Computed values

Q: What does r²SCAN+rVV10 give for monoclinic Sn2Nb2O7 [Cc, no. 9]?
A: The calculated bandgap is 1.14 eV.
When Sn2Nb2O7 (Fd-3m) is measured, the band gap is 2.3 eV (powder, diffuse reflectance absorption edge).

Q: What does r²SCAN give for HfTiMo [P3m1]?
A: The atomic volume is 17.9 Å3/atom.

Q: What does HSE give for triclinic Al16P8I13Br11 [P1, no. 1]?
A: The calculated bandgap is 3.05 eV.

Q: What does r²SCAN give for interstitial H in HfTi4N6 [Cmcm]?
A: The binding energy of a single interstitial H atom is -0.48 eV, the partial atomic volume of a single added H atom is 2.3 Å3 and the M_tot(host cell + one H atom) − M_tot(host cell) is 0.00 μB.

Task: estimate the r²SCAN+U result for a (0 1 0)-oriented surface of monoclinic KLi8CuCo5Si5O20 [Pc, no. 7].
Answer: Ead of H2O on a metal(loid) cation -0.94 eV, Ead of CO on a metal(loid) cation -0.26 eV and cation-site adsorption energy of CO relative to that of H2O 0.69 eV

Q: What does r²SCAN give for TcAl [P4/mmm]?
A: The theoretical density is 7.27 g cm⁻³, the energy above the convex hull of competing phases is 198 meV per atom, the E_coh per atom is 5.22 eV/atom and the total DOS at the Fermi energy is 0.53 per eV per atom.

Q: What does r²SCAN give for a (1 1 0)-oriented surface of monoclinic Tl8HfMo6O24 [C2/m, no. 12]?
A: The surface energy per unit area is 0.19 J/m².

Q: What does G₀W₀@r²SCAN give for cubic aluminum nitride [F-43m, no. 216]?
A: The calculated difference between the direct and fundamental G0W0 band gaps without excitonic effects is 0.95 eV.

Task: estimate the G₀W₀@r²SCAN result for Sr2WO5 [Pnma] (start: r²SCAN).
Answer: minimum direct G0W0 band gap (r2SCAN starting point) 4.99 eV and direct QP gap minus fundamental QP gap (G_0W_0 from r2SCAN) 0.00 eV
As measured, Sr2WO5 (Pna21) has a band gap of 4.0 eV (powder, UV-vis diffuse reflectance).

Q: What does HSEsol give for monoclinic MgAl6Si4C9 [C2/c, no. 15]?
A: The ΔEf is -0.20 eV/atom.

Q: What does r²SCAN give for tetragonal InPS4 [I-4, no. 82]?
A: The theoretical density is 3.04 g cm⁻³, the energy above the convex hull of competing phases is -7 meV per atom and the E_coh per atom is 3.43 eV/atom.
In the lab, it shows a density of 3.177 g/cm³ (tetragonal, calculated from X-ray cell).

Task: estimate the HSE result for orthorhombic Tl2WO6 [Pbcn, no. 60].
Answer: calculated minimum direct energy gap 1.65 eV

Task: estimate the r²SCAN result for orthorhombic TiGeO4 [Cmcm, no. 63].
Answer: incompressibility 107 GPa

Q: What does r²SCAN give for La3TaS7 [P63mc]?
A: The ΔEf is -2.04 eV/atom.

Task: estimate the r²SCAN result for YNiSi [I41md].
Answer: elastic shear modulus 54 GPa and elastic modulus (E) 141 GPa

Q: What does r²SCAN give for orthorhombic ZrSiSb [Pnma, no. 62]?
A: The atomic volume is 20.6 Å3/atom.